Computed values

[DFT-PBEsol] MnCoNi6 [No. 123], (001) biaxial strain, ε = -1.6%: mean atomic volume = 10.5 A^3/atom
[MACE-MPA-0 (machine-learned potential)] Al2B3P5 [R3m]: mean atomic volume = 14.8 A^3/atom
[PET-MAD-S 1.6 (machine-learned potential)] cotunnite HfO2 [Pnma]: mean atomic volume = 9.9 A^3/atom [observed: HfO2 (P21/c): volume 11.53 Å³/atom (diffraction)]
[SevenNet-0 (machine-learned potential)] Sr2HfTiO6 [No. 38], (001) biaxial strain, ε = -1%: mean atomic volume = 13.3 A^3/atom
[DFT-PBE] Cu3Au-type NaPb3: mean atomic volume = 30.2 A^3/atom [observed: volume 28.93 Å³/atom (diffraction)]
[PET-OMat-S (machine-learned potential)] InGaPAs [R3m], +1% biaxial strain in the (0001) plane: mean atomic volume = 25.5 A^3/atom
[DFT-PBEsol] CaTi2SnO6 [P4/mmm]: mean atomic volume = 11.6 A^3/atom
[DFT-PBE] V2NiB [No. 82]: mean atomic volume = 10.7 A^3/atom
[PW91] Cs4Au6S5 [P31m]: mean atomic volume = 34.6 A^3/atom [observed: volume 32.04 Å³/atom (diffraction)]
[PET-MAD-S 1.6 (machine-learned potential)] hcp Li, +2% uniaxial strain parallel to [11-20]: mean atomic volume = 21.4 A^3/atom [observed: unstrained Li (P63/mmc): volume 21.34 Å³/atom (78 K, diffraction)]
[DFT-PBEsol] TiTaSi4 [No. 12], (001) biaxial strain, ε = +0.5%: mean atomic volume = 14.4 A^3/atom
[DFT-PBE] Li2PbSb2O7 [I4/mmm]: mean atomic volume = 12.4 A^3/atom